Computed values

Task: estimate the SOGGA11 result for TiTe (No. 109) (remark: without LO-TO splitting).
Answer: highest-frequency Γ mode without LO–TO splitting 247 1/cm

Task: estimate the CHGNet 0.3.0 (machine-learned potential) result for stannite SnCdCu2Se4 (No. 121) (-3.6% biaxial strain in (100), no Poisson relaxation) (remark: without LO-TO splitting).
Answer: highest-frequency Γ mode without LO–TO splitting 195 1/cm

Task: estimate the DFT-r2SCAN result for L12 Ni3Mn (remark: without LO-TO splitting).
Answer: highest-frequency Γ mode without LO–TO splitting 299 1/cm

Task: estimate the DFT-HSE06 result for ZrAuAl (P63mc) (remark: without LO-TO splitting).
Answer: highest-frequency Γ mode without LO–TO splitting 317 1/cm

Measurements on unstrained GeTe (rhombohedral, R3m) find a highest zone-centre phonon of 122 cm⁻¹ (A1 mode, Raman).
Q: What does PET-OMAD-S (machine-learned potential) give for rhombohedral GeTe (+2.25% [0001]/[1-100] shear strain) (remark: without LO-TO splitting)?
A: The highest-frequency Γ mode without LO–TO splitting is 109 1/cm.

Q: What does DFT-PBEsol give for ZrBi2BaO6 (No. 148) (remark: without LO-TO splitting)?
A: The highest-frequency Γ mode without LO–TO splitting is 625 1/cm.

Task: estimate the DFT-r2SCAN result for Al3GaAs3Sb (No. 156) (remark: without LO-TO splitting).
Answer: highest-frequency Γ mode without LO–TO splitting 377 1/cm

As measured, BeTe (F-43m) has a highest zone-centre phonon of 461 cm⁻¹ (film, Raman scattering).
Task: estimate the DFT-PBEsol result for BeTe (No. 136) (uniaxial strain ∥ [110]: +2%) (remark: without LO-TO splitting).
Answer: highest-frequency Γ mode without LO–TO splitting 507 1/cm

Task: estimate the PET-MAD-S 1.6 (machine-learned potential) result for Ga2Zn2Pt2Mg (No. 166) (remark: without LO-TO splitting).
Answer: highest-frequency Γ mode without LO–TO splitting 284 1/cm

Q: What does MACE-MPA-0 (machine-learned potential) give for InY3O (No. 221) (remark: without LO-TO splitting)?
A: The highest-frequency Γ mode without LO–TO splitting is 316 1/cm.

Task: estimate the DFT-HSE06 result for PbNb2O6 (C2/m) (+1.5% biaxial strain in the (001) plane) (remark: without LO-TO splitting).
Answer: highest-frequency Γ mode without LO–TO splitting 860 1/cm

Q: What does DFT-HSE06 give for CdZn5MgS7 (No. 8) (remark: without LO-TO splitting)?
A: The highest-frequency Γ mode without LO–TO splitting is 375 1/cm.

Q: What does DFT-PBEsol give for NbAl7 (P2/m) (remark: without LO-TO splitting)?
A: The highest-frequency Γ mode without LO–TO splitting is 345 1/cm.

Task: estimate the PET-OMAD-S (machine-learned potential) result for GeSn4SeTe4 (No. 107) (remark: without LO-TO splitting).
Answer: highest-frequency Γ mode without LO–TO splitting 129 1/cm

Q: What does PET-MAD-S 1.6 (machine-learned potential) give for Ga4Zr3HfSb4 (No. 107) (remark: without LO-TO splitting)?
A: The highest-frequency Γ mode without LO–TO splitting is 216 1/cm.

Task: estimate the BLYP result for SnTlYI6 (No. 149) (remark: without LO-TO splitting).
Answer: highest-frequency Γ mode without LO–TO splitting 147 1/cm

Task: estimate the DFT-PBEsol result for Ir2ZnGa (P4/mmm) (remark: without LO-TO splitting).
Answer: highest-frequency Γ mode without LO–TO splitting 251 1/cm

Q: What does DFT-PBEsol give for K2H2Te (C2/c) (remark: without LO-TO splitting)?
A: The highest-frequency Γ mode without LO–TO splitting is 4004 1/cm.

Task: estimate the BEEF-vdW result for In2Ga4PSb5 (No. 156) (+2.4% equibiaxial strain in (11-20)) (remark: without LO-TO splitting).
Answer: highest-frequency Γ mode without LO–TO splitting 299 1/cm

Q: What does MACE-MPA-0 (machine-learned potential) give for Ti2ZrHfAs2 (No. 107) (remark: without LO-TO splitting)?
A: The highest-frequency Γ mode without LO–TO splitting is 298 1/cm.

Task: estimate the PET-OMat-S (machine-learned potential) result for WO3 (P4/nmm) (+3% shear strain between [001] and [110]) (remark: without LO-TO splitting).
Answer: highest-frequency Γ mode without LO–TO splitting 983 1/cm

Q: What does DFT-r2SCAN give for KPbIrH6 (P3m1) (remark: without LO-TO splitting)?
A: The highest-frequency Γ mode without LO–TO splitting is 2058 1/cm.

Q: What does DFT (LDA) give for Cu3Au2 (No. 139) (at 3 GPa) (remark: without LO-TO splitting)?
A: The highest-frequency Γ mode without LO–TO splitting is 248 1/cm.

Task: estimate the DFT-r2SCAN result for Ca2BaBr6 (No. 162) (uniaxial strain ∥ [0001]: +2.4%) (remark: without LO-TO splitting).
Answer: highest-frequency Γ mode without LO–TO splitting 212 1/cm

Task: estimate the PET-OMat-S+D3(BJ) (machine-learned potential) result for InAlP2 (P3m1) (remark: without LO-TO splitting).
Answer: highest-frequency Γ mode without LO–TO splitting 420 1/cm

Q: What does DFT-PBEsol give for ZnHg2Cd2Se5 (No. 8) (-0.75% equibiaxial strain in (001)) (remark: without LO-TO splitting)?
A: The highest-frequency Γ mode without LO–TO splitting is 210 1/cm.

Task: estimate the PET-MAD-S 1.6 (machine-learned potential) result for RuHfN (No. 129) (remark: without LO-TO splitting).
Answer: highest-frequency Γ mode without LO–TO splitting 648 1/cm

Measurements on Ga3P2Sb (alloy, F-43m) find a highest zone-centre phonon of 335 cm⁻¹ (film, Raman scattering).
Q: What does PET-MAD-S 1.6+D3(BJ) (machine-learned potential) give for Ga3P2Sb (No. 115) (remark: without LO-TO splitting)?
A: The highest-frequency Γ mode without LO–TO splitting is 373 1/cm.

Q: What does DFT-PBEsol give for TiBaAs2O8 (No. 164) (remark: without LO-TO splitting)?
A: The highest-frequency Γ mode without LO–TO splitting is 971 1/cm.

Task: estimate the rev-vdW-DF2 result for NbSe2IBr (No. 2) (remark: without LO-TO splitting).
Answer: highest-frequency Γ mode without LO–TO splitting 326 1/cm

Task: estimate the DFT-PBEsol result for D022 Ni3W (at 5 GPa) (remark: without LO-TO splitting).
Answer: highest-frequency Γ mode without LO–TO splitting 279 1/cm

When unstrained MoS2 (P63/mmc) is measured, the highest zone-centre phonon is 470 cm⁻¹ (300 K, infrared reflectivity).
Q: What does rVV10 give for 3R-MoS2 (No. 160) (uniaxial strain ∥ [1-100]: +2%) (remark: without LO-TO splitting)?
A: The highest-frequency Γ mode without LO–TO splitting is 437 1/cm.